{"compound": "Hf2GeSiO8", "space_group": "Cmmm", "method": "MACE-MPA-0 (machine-learned potential)", "bulk modulus B [GPa]": 212}
{"compound": "TiSiO4", "space_group": "Cmmm", "method": "PBEsol", "bulk modulus B [GPa]": 257}
{"compound": "fluorite-type PtSn2", "method": "PBE", "bulk modulus B [GPa]": 92}
{"compound": "CoCuAl2", "space_group": "R3m", "method": "MACE-MPA-0 (machine-learned potential)", "bulk modulus B [GPa]": 124}
{"compound": "delta′-NbN", "method": "r²SCAN", "bulk modulus B [GPa]": 323, "experiment": "NbN (hexagonal epsilon-NbN, P63/mmc): bulk modulus 360 GPa (powder, synchrotron XRD in diamond-anvil cell)"}
{"compound": "InAlGa2Se6", "space_group": "Cm", "method": "MACE-MPA-0 (machine-learned potential)", "bulk modulus B [GPa]": 45}
{"compound": "Ti2TaCo6Al3", "space_group": "Pmm2", "method": "EAM (force field)", "bulk modulus B [GPa]": 144}
{"compound": "SrCdO2", "space_group": "P4/mmm", "method": "PBEsol", "bulk modulus B [GPa]": 93}
{"compound": "zinc-blende InSb", "space_group": "F-43m", "method": "PBE", "bulk modulus B [GPa]": 37, "experiment": "bulk modulus 48.1 GPa (single crystal, 0 K, ultrasonic pulses)"}
{"compound": "CsAg4Se3", "space_group": "P4/mmm", "method": "PET-OMAD-S (machine-learned potential)", "bulk modulus B [GPa]": 34}
{"compound": "Mg2GeSnO6", "space_group": "Cc", "method": "SevenNet-l3i5+D3(BJ) (machine-learned potential)", "bulk modulus B [GPa]": 89}
{"compound": "Fe2Pt3Ni3", "space_group": "P-4m2", "method": "PET-OMat-S (machine-learned potential)", "bulk modulus B [GPa]": 85}
{"compound": "In2TeSe", "space_group": "R3m", "method": "PET-OMAD-S+D3(BJ) (machine-learned potential)", "bulk modulus B [GPa]": 34}
{"compound": "TiNbN2", "space_group": "Imma", "method": "PBE", "bulk modulus B [GPa]": 293}
{"compound": "Sc2HfO5", "space_group": "Cmc21", "method": "MACE-MPA-0 (machine-learned potential)", "bulk modulus B [GPa]": 155}
{"compound": "Sn2Ge3Pb3", "space_group": "P3m1", "method": "MACE-MPA-0 (machine-learned potential)", "bulk modulus B [GPa]": 32}